YSi2 (space group P6/mmm), +1% uniaxial strain along [0001] by DFT (r2SCAN) -> volume 19.2 Å³/atom; vs experiment: unstrained YSi2 (P6/mmm): volume 17.71 Å³/atom (diffraction)
Ag8 In1 Sn2 (space group C2/m, No. 12) by DFT-PBEsol -> volume 18.3 Å³/atom
Al1 Mn1 Nb1 Rh1 (space group F-43m, No. 216) by r2SCAN+rVV10 -> volume 13.9 Å³/atom
AgGe (space group P6/mmm) by SCAN -> volume 20.1 Å³/atom
S8 Ta2 Ti1 W1 (space group P2/m, No. 10) by rVV10 -> volume 19.5 Å³/atom
Cu1 W5 (space group C2/m, No. 12) by hybrid DFT (HSE06) -> volume 15.5 Å³/atom
In5 N2 Sb3 (space group Immm, No. 71) by SevenNet-0 (machine-learned potential) (remark: doubtful: the cells may differ in a second way, such as a distortion that only some of them made, so their differences needn't come from the stated change) -> volume 23.2 Å³/atom
Ag10Au2AlIn3 (space group Pmmm) by DFT-PBEsol -> volume 17.4 Å³/atom
Al4 As3 Ga4 P5 (space group Pmm2, No. 25), under an applied pressure of 8 GPa by GFN1-xTB (tight binding) -> volume 20.1 Å³/atom
Cr1 Ir2 Sn1 (space group Fm-3m, No. 225) by MACE-MPA-0 (machine-learned potential) -> volume 15.6 Å³/atom
Mg2SnSiN4 (space group I-4), -4.5% biaxial strain in the (001) plane by MACE-MPA-0+D3(BJ) (machine-learned potential) -> volume 11.8 Å³/atom
B1 Cl5 Ge1 H3 P1 Sn1 (space group P2<sub>1</sub>/m, No. 11), under an applied pressure of 1 GPa by r2SCAN+D3(BJ) -> volume 23.4 Å³/atom